When L10 FePd (P4/mmm) (spins alternating (100) planes) is calculated with DFT-PBE, the net magnetic moment μ is 0.00 μB/atom. In experiments on FePd (disordered fcc, Fm-3m), the saturation moment per atom is 1.5 μB (298 K, atomically disordered). We ran DFT-PBE on Cr2FeS2Se2 (#12) ((001) biaxial strain, ε∥ = +1.6%, ε⊥ = 0) and found that its net magnetic moment μ is 0.29 μB/atom. When magnesium tin nitride (#160) is calculated with DFT-PBEsol (remark: without LO-TO splitting), the ω_max(Γ) is 663 cm-1. When NiFe3B2 (#42) is calculated with DFT-PBEsol, the a-axis lattice constant is 4.164 Å, the cell length b is 7.036 Å, the unit cell dimension c is 7.094 Å, the density ρ is 7.920 g/cc and the mean distance to the closest neighbouring atom is 2.118 Å. We ran DFT-r2SCAN on titania (#154) (+0.8% equibiaxial strain in (0001)) and found that its me* is 1.20 m₀. As measured, unstrained TiO2 (anatase, I41/amd) has an electron mass of 1 m_e (single crystal). We ran DFT-HSE06 on sodium lanthanum disulfide (#166) and found that its calculated band gap Eg is 3.43 eV. We ran vdW-DF-cx on GaCu2Ag3Ni2 (#47) (-2% equibiaxial strain in (001)) (remark: doubtful: it includes the strain energy of another functional's geometry) and found that its total energy per atom referenced to zero strain is -2.466 meV atom⁻¹. We ran PBE+D3(BJ) on wurtzite aluminium arsenide (#186) and found that its cell volume per atom is 22.8 Å3/atom. Experimentally, AlAs (F-43m) has a volume of 22.67 Å³/atom (diffraction). We ran DFT-PBE on Lu2CoZrO6 (Fm-3m) (on the lattice of La2CoZrO6) and found that its net magnetic moment μ is 0.30 μB/atom. We ran DFT-PBEsol on CdMnSe2 (C2/m) (+1% biaxial strain in the (010) plane, other dimensions held) and found that its mean distance to the closest neighbouring atom is 2.723 Å, its smallest first-neighbour distance of selenium is 2.684 Å and its distance from selenium to the furthest atom in its first coordination sphere is 2.856 Å. We ran PET-MAD-S 1.6 (machine-learned potential) on CuPt-ordered In0.5Al0.5P and found that its cell volume per atom is 23.0 Å3/atom. When CaFe3V4O12 (C2/m) is calculated with PBE+U, the cell volume per atom is 10.5 Å3/atom. We ran DFT-HSE06 on InScCs2Br6 (#225) and found that its calculated lowest direct bandgap is 3.394 eV. When SiGe5P8 (Pm) is calculated with DFT (LDA), the formation energy per atom is 0.25 eV per atom. When Al5Nb3 (#47) is calculated with DFT-PBEsol, the a-axis lattice constant is 3.836 Å, the cell length b is 4.022 Å, the unit cell dimension c is 8.312 Å, the density ρ is 5.356 g/cc, the mean distance to the closest neighbouring atom is 2.747 Å and the smallest first-neighbour distance of aluminum is 2.700 Å. We ran LAK on TiSiC2 (#186) (uniaxial strain ∥ [0001]: +1.5%) and found that its calculated band gap Eg is 1.57 eV.